r²SCAN+U run on orthorhombic MgWO₄ (magnesium wolframate) [Cmmm, orthorhombic] finished: calculated minimum direct band gap = 1.99 eV [measured: MgWO4 (wolframite, monoclinic, P2/c): band gap = 4.06 eV]
HSE run on tetragonal lithium copper indium sulfide (LiCuIn₂S₄) [I4̄, tetragonal] finished: calculated minimum direct band gap = 2.03 eV
HSE run on hexagonal erbium copper oxide (ErCuO₂) [P6₃/mmc, hexagonal] (remark: 4f levels left out) finished: calculated minimum direct band gap = 4.09 eV, calculated E_g (with SOC) = 3.97 eV
HSE run on orthorhombic Be₂SiS₂Br₄ [Fdd2, orthorhombic] finished: calculated minimum direct band gap = 4.83 eV
HSE run on rhombohedral GeSb₂Te₄ (GST-124) [R3m, rhombohedral] finished: calculated minimum direct band gap = 0.43 eV, calculated E_g (with SOC) = 0.00 eV
HSE run on hexagonal scandium indium sulfide (ScInS₂) [P6₃/mmc, hexagonal] finished: calculated minimum direct band gap = 2.21 eV, calculated E_g (with SOC) = 0.91 eV, density = 4.11 g/cm^3, decomposition energy ΔE_d (compound minus competing phases) = 50 meV/atom
r²SCAN run on rhombohedral nickel hafnium sulfide (NiHf₃S₆) [R3, rhombohedral] finished: calculated minimum direct band gap = 1.00 eV
r²SCAN+rVV10 run on orthorhombic barium zirconium sulfide (Ba₃Zr₂S₇) [Cmcm, orthorhombic] finished: calculated minimum direct band gap = 1.22 eV [measured: Ba3Zr2S7 (P42/mnm): band gap = 1.28 eV (single crystal, 295 K, photoluminescence peak)]
HSE run on cubic thorium nickel antimonide (Th₃Ni₃Sb₄) [I4̄3d, cubic] finished: calculated minimum direct band gap = 1.18 eV, calculated E_g (with SOC) = 0.91 eV
HSE run on triclinic LaBN₂ [P1̄, triclinic] finished: calculated minimum direct band gap = 3.41 eV, calculated E_g (with SOC) = 3.24 eV
HSE run on triclinic K₂Si₄O₉ (potassium tetrasilicate) [P1̄, triclinic] finished: calculated minimum direct band gap = 5.81 eV
HSE run on ScRhO3 [Ibca] finished: calculated minimum direct band gap = 2.35 eV, calculated E_g (with SOC) = 2.36 eV